Calculated properties

compound	space group	system	method	result	experiment
Y2Ba3O6	I4/mmm	-	hybrid DFT (HSE06)	computed least direct gap 3.99 eV; computed band gap with spin-orbit coupling 3.99 eV	-
V2O5	I4/m	-	hybrid DFT (HSE06)	computed least direct gap 3.48 eV	V2O5 (Pmmn): smallest direct gap = 2.3 eV (powder, diffuse reflectance)
Y2Si2O7	P2_1/m	-	hybrid DFT (HSE06)	computed least direct gap 7.18 eV; computed band gap with spin-orbit coupling 7.07 eV	-
ilmenite-type SnCaO3	-	-	hybrid DFT (HSE06)	computed least direct gap 5.06 eV	-
SrTeSe3	P2_12_12_1	-	hybrid DFT (HSE06)	computed least direct gap 1.55 eV	-
In4TaF9	P-43m	-	hybrid DFT (HSE06)	computed least direct gap 1.74 eV	-
Li2La8Si6O26	P-3	-	hybrid DFT (HSE06)	computed least direct gap 4.96 eV; computed band gap with spin-orbit coupling 4.88 eV	-
TiRb4O4	C2/c	-	hybrid DFT (HSE06)	computed least direct gap 4.27 eV; computed band gap with spin-orbit coupling 4.21 eV; density 3.80 g/cm³; energy above competing phases -47 meV/atom	-
In2LaSrAs3	P3m1	-	r²SCAN+rVV10	computed least direct gap 0.35 eV	-
HPC-Bi2O3	-	no spin	DFT (r2SCAN)	computed least direct gap 2.20 eV	Bi2O3 (β, tetragonal, P-421c): band gap = 2.58 eV
Cu5NaAs2S8	Pm	-	hybrid DFT (HSE06)	computed least direct gap 0.99 eV; computed band gap with spin-orbit coupling 0.99 eV	-
AlPoI	Pmn2_1	-	hybrid DFT (HSE06)	computed least direct gap 2.76 eV	-